trigonal Sn₂PtSe₆ in #162, +1.5% biaxial strain in the (0001) plane by rev-vdW-DF2 => mean atomic volume 25.7 A^3/atom
hexagonal La₂AgNiSb₂ in #187 by PET-OMat-S (machine-learned potential) => mean atomic volume 25.5 A^3/atom
rhombohedral YHfN₂ in #166 by GGA-PBEsol => mean atomic volume 12.6 A^3/atom
rhombohedral SrAg₄Sb₂ in #166 by PET-OMat-S (machine-learned potential) => mean atomic volume 24.0 A^3/atom [experiment: volume 23.19 Å³/atom (295 K, diffraction)]
tetragonal V₂Ga in #139 by r²SCAN => mean atomic volume 13.7 A^3/atom
rhombohedral perovskite KNbO₃, +2% biaxial strain in the (0001) plane by SevenNet-0+D3(BJ) (machine-learned potential) => mean atomic volume 13.7 A^3/atom [experiment: unstrained KNbO3 (P4mm): volume 12.98 Å³/atom (diffraction)]
2H-WS₂ in #194, +0.75% biaxial strain in the (0001) plane by MACE-MPA-0+D3(BJ) (machine-learned potential) => mean atomic volume 18.1 A^3/atom [experiment: unstrained WS2 (P63/mmc): volume 17.68 Å³/atom (diffraction)]
cubic MgLaCu₂ in #225, +1.2% biaxial strain in the (111) plane by HSE => mean atomic volume 21.0 A^3/atom